Relaxed structures from a DFT study of Pt on Si's site in Si2CN4 (Aea2)

They can include metastable forms and reference structures, such as a clean host or a free molecule. Learned potentials proposed many of the starting structures, and made any amorphous part.

A periodic cell (C12N48PtSi23), relaxed in DD-RSH-CAM with forces of up to 0.19 eV/Å left:
84
Lattice="10.9346 0 0 5.4673 -6.963 -7.2743 5.4673 6.963 -7.2743" pbc="T T T"
C 16.398 0.02 -14.338
C 10.928 -0.188 -13.853
N 11.067 0.92 -13.411
N 13.75 -1.2 -11.954
N 19.336 -1.178 -11.944
C 13.67 -0.014 -11.88
C 19.146 0.004 -11.939
N 18.945 1.18 -11.896
N 13.597 1.172 -11.763
Si 13.168 -4.16 -9.709
Si 7.645 -4.047 -9.7
Si 10.451 -2.809 -9.732
Si 15.847 -2.683 -9.739
Si 11.455 2.833 -9.687
Si 16.965 2.869 -9.713
Si 14.2 4.133 -9.694
Si 8.741 4.244 -9.707
N 15.914 -1.005 -9.609
N 10.762 -1.159 -9.514
C 10.912 0.025 -9.498
C 16.33 0.108 -9.55
N 16.735 1.225 -9.455
N 11.053 1.208 -9.431
N 11.671 -3.747 -8.955
N 17.177 -3.42 -9.013
N 8.967 -3.235 -8.968
N 14.403 -3.226 -8.953
N 10.248 3.853 -8.952
N 12.97 3.184 -8.935
N 7.515 3.309 -8.947
N 15.704 3.748 -8.944
Pt 6.006 -4.55 -7.395
Si 11.482 -4.13 -7.287
Si 14.238 -2.852 -7.287
Si 8.751 -2.821 -7.314
Si 7.697 2.811 -7.307
Si 13.129 2.774 -7.274
Si 15.88 4.062 -7.264
Si 10.414 4.169 -7.265
C 8.228 -0.009 -7.162
N 8.102 1.176 -7.169
N 11.114 -5.767 -7.08
N 8.36 -1.194 -7.117
C 13.683 -0.042 -7.077
N 13.427 1.123 -7.07
N 13.935 -1.207 -7.042
N 5.304 5.664 -6.993
N 10.74 5.806 -7.007
N 7.609 -3.846 -6.51
N 12.985 -3.765 -6.525
N 15.713 -3.287 -6.505
N 10.253 -3.176 -6.531
N 6.183 3.102 -6.536
N 11.634 3.201 -6.522
N 14.377 3.686 -6.518
N 8.906 3.76 -6.533
Si 13.161 -4.13 -4.851
Si 4.982 -2.863 -4.862
Si 10.406 -2.792 -4.861
Si 6.022 2.769 -4.858
Si 8.723 4.145 -4.873
Si 14.229 4.136 -4.871
Si 7.696 -4.191 -4.815
Si 11.465 2.841 -4.847
N 5.335 -1.216 -4.682
C 5.498 -0.038 -4.653
N 10.727 -1.145 -4.646
C 10.91 0.033 -4.646
N 5.656 1.144 -4.575
N 11.089 1.211 -4.596
N 6.194 -3.778 -4.074
N 11.655 -3.716 -4.105
N 8.911 -3.19 -4.094
N 3.446 -3.148 -4.092
N 7.529 3.16 -4.106
N 13.01 3.163 -4.116
N 4.807 3.757 -4.122
N 10.246 3.829 -4.124
N 8.375 -1.192 -2.194
N 2.881 -1.016 -2.207
C 8.21 -0.013 -2.209
N 8.049 1.169 -2.176
C 2.516 0.101 -2.043
N 2.113 1.248 -1.843

A periodic cell (C12N48PtSi23, charge -1, net moment 1 μB), relaxed in DD-RSH-CAM with forces of up to 0.15 eV/Å left:
84
Lattice="10.9346 0 0 5.4673 -6.963 -7.2743 5.4673 6.963 -7.2743" pbc="T T T"
C 16.378 0.024 -14.356
C 10.874 -0.195 -13.77
N 10.995 0.903 -13.323
N 19.329 -1.195 -11.952
N 13.761 -1.18 -11.939
C 13.672 0.01 -11.862
C 19.13 -0.016 -11.943
N 18.909 1.155 -11.893
N 13.589 1.19 -11.733
Si 7.645 -4.072 -9.694
Si 13.16 -4.145 -9.717
Si 10.436 -2.813 -9.726
Si 15.846 -2.723 -9.734
Si 11.476 2.836 -9.712
Si 16.965 2.867 -9.709
Si 14.218 4.147 -9.69
Si 8.753 4.202 -9.712
N 15.984 -1.041 -9.577
N 10.768 -1.161 -9.539
C 10.933 0.021 -9.529
C 16.342 0.091 -9.537
N 11.092 1.202 -9.469
N 16.692 1.229 -9.458
N 11.662 -3.752 -8.958
N 17.14 -3.521 -9.037
N 8.957 -3.228 -8.959
N 14.366 -3.19 -8.968
N 10.255 3.811 -8.953
N 12.979 3.199 -8.941
N 7.521 3.274 -8.943
N 15.718 3.765 -8.934
Pt 5.916 -4.601 -7.386
Si 11.482 -4.126 -7.285
Si 8.767 -2.85 -7.28
Si 14.215 -2.847 -7.289
Si 7.697 2.799 -7.298
Si 13.12 2.787 -7.28
Si 15.885 4.07 -7.252
Si 10.405 4.166 -7.276
N 11.089 -5.762 -7.082
N 8.414 -1.191 -7.112
N 13.83 -1.208 -7.061
C 8.254 -0.014 -7.14
C 13.616 -0.038 -7.093
N 13.39 1.134 -7.083
N 8.104 1.172 -7.131
N 10.728 5.809 -7.043
N 5.298 5.656 -6.944
N 7.689 -3.858 -6.489
N 12.986 -3.798 -6.532
N 15.671 -3.23 -6.52
N 10.309 -3.13 -6.532
N 6.18 3.088 -6.535
N 11.631 3.222 -6.519
N 14.376 3.672 -6.517
N 8.896 3.774 -6.536
Si 13.166 -4.151 -4.859
Si 4.971 -2.869 -4.884
Si 10.434 -2.783 -4.856
Si 6.017 2.769 -4.857
Si 14.223 4.121 -4.871
Si 8.718 4.168 -4.874
Si 7.726 -4.158 -4.844
Si 11.463 2.857 -4.842
N 5.282 -1.205 -4.663
N 10.762 -1.137 -4.614
C 5.475 -0.034 -4.64
C 10.922 0.043 -4.638
N 5.66 1.146 -4.564
N 11.078 1.225 -4.616
N 6.218 -3.742 -4.086
N 11.67 -3.722 -4.1
N 3.458 -3.206 -4.086
N 8.944 -3.175 -4.078
N 7.522 3.174 -4.116
N 13.003 3.171 -4.116
N 4.798 3.75 -4.117
N 10.236 3.837 -4.134
N 2.934 -1.089 -2.264
N 8.403 -1.176 -2.174
C 8.215 -0.001 -2.209
C 2.616 0.055 -2.159
N 8.026 1.176 -2.2
N 2.266 1.203 -2.007

A periodic cell (C12N48PtSi23, charge -3, net moment 1 μB), relaxed in DD-RSH-CAM with forces of up to 0.29 eV/Å left:
84
Lattice="10.9346 0 0 5.4673 -6.963 -7.2743 5.4673 6.963 -7.2743" pbc="T T T"
C 16.412 0.03 -14.326
N 19.376 -1.175 -11.943
C 19.158 -0.001 -11.923
N 13.895 -1.126 -11.849
C 13.662 0.049 -11.826
N 18.915 1.161 -11.841
N 13.441 1.214 -11.744
Si 7.704 -4.184 -9.694
Si 13.185 -4.136 -9.656
Si 10.434 -2.814 -9.679
Si 16.945 2.745 -9.661
Si 11.461 2.867 -9.69
Si 14.227 4.131 -9.65
Si 15.941 -2.937 -9.606
Si 8.712 4.123 -9.618
N 10.748 -1.15 -9.519
C 16.454 -0.083 -9.457
C 10.942 0.026 -9.517
N 16.647 1.102 -9.459
N 11.127 1.205 -9.479
N 16.264 -1.25 -9.425
N 17.14 -3.931 -9.088
N 11.676 -3.735 -8.907
N 8.95 -3.222 -8.932
N 14.4 -3.23 -8.886
N 7.5 3.147 -8.878
N 12.956 3.229 -8.901
N 15.705 3.658 -8.899
N 10.226 3.753 -8.869
N 13.384 -1.177 -7.369
N 15.4 -6.174 -7.264
Si 8.781 -2.854 -7.253
Si 11.518 -4.107 -7.231
Si 14.196 -2.715 -7.226
C 13.41 -0.003 -7.213
Si 7.704 2.783 -7.214
Si 13.12 2.819 -7.24
Si 15.92 4.032 -7.233
Si 10.399 4.167 -7.22
Pt 6.113 -4.915 -7.115
N 8.522 -1.165 -7.106
C 8.335 0.002 -7.065
C 15.903 6.69 -7.116
N 11.14 -5.76 -7.038
N 8.18 1.187 -6.986
N 13.412 1.184 -7.033
N 10.75 5.815 -7.028
N 5.455 5.572 -6.91
N 13.005 -3.757 -6.465
N 10.323 -3.146 -6.484
N 6.181 3.038 -6.471
N 11.633 3.238 -6.466
N 14.392 3.7 -6.502
N 8.89 3.801 -6.466
N 7.67 -3.743 -6.447
N 15.564 -2.594 -6.378
Si 14.248 4.136 -4.855
Si 7.649 -4.091 -4.847
Si 13.17 -4.139 -4.808
Si 10.427 -2.819 -4.802
Si 4.892 -2.689 -4.79
Si 6.043 2.795 -4.785
Si 11.496 2.846 -4.785
Si 8.759 4.197 -4.791
N 10.78 -1.171 -4.55
C 10.967 0.008 -4.605
N 11.15 1.184 -4.628
N 5.718 1.186 -4.47
C 5.469 0.027 -4.329
N 6.162 -3.67 -4.053
N 5.23 -1.119 -4.125
N 13.04 3.195 -4.112
N 4.811 3.769 -4.076
N 10.253 3.785 -4.06
N 11.65 -3.78 -4.042
N 3.428 -3.233 -3.982
N 8.928 -3.189 -4.034
N 7.536 3.235 -4.049
N 2.771 1.145 -2.368
N 7.966 1.148 -2.28
C 2.805 -0.033 -2.233
C 8.236 -0.007 -2.203
N 2.855 -1.221 -2.078
N 8.48 -1.176 -2.122

A periodic cell (C12N48PtSi23, charge -4), relaxed in DD-RSH-CAM with forces of up to 0.15 eV/Å left:
84
Lattice="10.9346 0 0 5.4673 -6.963 -7.2743 5.4673 6.963 -7.2743" pbc="T T T"
C 16.387 0.05 -14.368
C 10.864 -0.314 -14.164
N 19.39 -1.191 -11.985
C 19.154 -0.019 -11.993
N 18.884 1.139 -11.952
N 13.812 -1.143 -11.913
C 13.633 0.042 -11.855
N 13.463 1.211 -11.74
Si 7.633 -4.16 -9.714
Si 13.161 -4.103 -9.708
Si 15.901 -2.888 -9.708
Si 10.394 -2.819 -9.723
Si 16.963 2.777 -9.722
Si 11.491 2.874 -9.697
Si 8.729 4.132 -9.671
Si 14.25 4.151 -9.664
N 16.246 -1.203 -9.554
N 10.691 -1.141 -9.591
C 10.93 0.028 -9.549
C 16.439 -0.039 -9.542
N 16.637 1.145 -9.504
N 11.157 1.2 -9.475
N 17.058 -3.897 -9.188
N 11.646 -3.731 -8.959
N 8.916 -3.232 -8.96
N 14.329 -3.099 -9.015
N 7.516 3.148 -8.928
N 12.981 3.251 -8.905
N 15.732 3.682 -8.927
N 10.236 3.761 -8.9
N 13.252 -1.153 -7.467
Si 11.487 -4.073 -7.277
Si 8.726 -2.895 -7.261
Si 14.165 -2.679 -7.306
C 13.335 0.009 -7.265
Si 7.706 2.746 -7.269
Si 13.122 2.825 -7.254
Si 10.382 4.177 -7.252
N 8.452 -1.195 -7.157
Si 15.957 3.988 -7.245
N 11.13 -5.741 -7.091
C 8.334 -0.022 -7.13
N 8.258 1.174 -7.069
N 10.714 5.836 -7.061
N 13.398 1.19 -7.031
N 5.229 -6.137 -6.874
N 5.656 5.437 -6.852
Pt 15.969 -4.201 -6.734
N 12.947 -3.684 -6.517
N 10.302 -3.12 -6.531
N 15.519 -2.194 -6.456
N 6.167 2.901 -6.527
N 11.63 3.266 -6.498
N 14.405 3.704 -6.537
N 8.863 3.799 -6.527
N 7.664 -3.798 -6.45
Si 7.678 -4.083 -4.857
Si 13.208 -4.14 -4.894
Si 4.911 -2.788 -4.894
Si 14.253 4.115 -4.888
Si 8.709 4.192 -4.859
Si 10.44 -2.81 -4.848
Si 6.021 2.712 -4.829
Si 11.479 2.868 -4.818
C 10.953 0.026 -4.655
N 11.107 1.206 -4.682
N 10.79 -1.156 -4.595
N 5.716 1.123 -4.44
C 5.479 -0.052 -4.315
N 13.038 3.175 -4.159
N 10.218 3.821 -4.154
N 11.675 -3.77 -4.105
N 5.258 -1.197 -4.12
N 7.514 3.191 -4.113
N 4.807 3.728 -4.114
N 6.229 -3.644 -4.024
N 3.437 -3.239 -4.029
N 8.961 -3.177 -4.04
N 2.664 1.152 -2.328
C 2.756 -0.026 -2.237
C 8.271 0.028 -2.182
N 8.021 1.193 -2.21
N 2.855 -1.217 -2.115
N 8.514 -1.143 -2.121
